DFT results

We ran LDA on Ti2Sn (P6_3/mmc) (+1.5% biaxial strain in the (0001) plane) and found that its density of states within about 0.2 eV of the Fermi level is 0.619 states/eV per atom, its energy relative to the unstrained cell is 6.775 meV/atom and its mean in-plane stress, positive in tension is 4.645 GPa. When ordered ZrCuGe0.5Si0.5Sb (P-4m2) is calculated with GGA-PBEsol, the formation energy is -0.47 eV/atom. When MgHfPtZn (F-43m) (at 5 GPa) is calculated with r²SCAN, the lattice constant a is 6.389 Å, the density is 11.80 g/cm³, the mean distance to the nearest neighbour is 2.766 Å, the shortest distance from Zn to its first shell of neighbours is 2.766 Å, the longest distance from Zn to its first shell of neighbours is 2.766 Å and the change in volume is -3.411 %. When Sn2STe (Cm) is calculated with GGA-PBEsol, the mean distance from the Sn site to its 6 nearest neighbours is 3.010 Å. When K3CrMo2O6 (C2/m) is calculated with HSE06 (remark: not the ground state; doubtful: the cell isn't fully relaxed), the volume is 12.6 Å³/atom. We ran GGA-PBEsol on MgSnHg2S4 (Cm) and found that its mean distance from the Sn site to its 4 nearest neighbours is 2.740 Å. When BCT-ZnO is calculated with SOGGA, the lowest optical phonon at the zone centre (negative if imaginary) is 29.42 cm⁻¹. We ran GGA-PBEsol on RbSiH2 (C2) (+2% biaxial strain in the (100) plane) and found that its calculated band gap is 2.12 eV. When hawleyite (CdS) is calculated with CHGNet 0.3.0 (machine-learned potential), the volume is 26.2 Å³/atom. Measurements on it find a volume of 24.81 Å³/atom (diffraction). When ordered RbMg0.5Cd0.5F3 (Fm-3m) is calculated with GGA-PBEsol, the electron effective mass is 0.51 m_e. We ran LDA on Li2MgSnSe4 (I-4) and found that its calculated band gap is 1.76 eV. In experiments on Li2MgSnSe4 (orthorhombic), the band gap is 2.62 eV. We ran r²SCAN on Ga2Al2N3P (P3m1) (+1.6% biaxial strain in the (0001) plane) (remark: without LO-TO splitting) and found that its highest zone-center phonon is 740 cm-1. We ran HSE06 on Tl3VSe2S2 (Fmm2) and found that its energy of mixing from Tl3VS4 and Tl3VSe4 in the I-43m structure is -2.313 meV/atom. We ran HSE12 on MgTe (F-43m) (-1% uniaxial strain along [001]) and found that its calculated smallest direct gap is 3.504 eV. Experiment gives unstrained MgTe (F-43m) a band gap of 3.5 eV (quoted in the Experimental column of Table 1). We ran mBEEF on HfSnO4 (P-42_1m) (remark: doubtful: it includes the strain energy of another functional's geometry) and found that its formation energy is -2.82 eV/atom. When Ca2AgZn3 (R-3m) is calculated with MACE-MPA-0 (machine-learned potential) (remark: without LO-TO splitting), the highest zone-center phonon is 158 cm-1.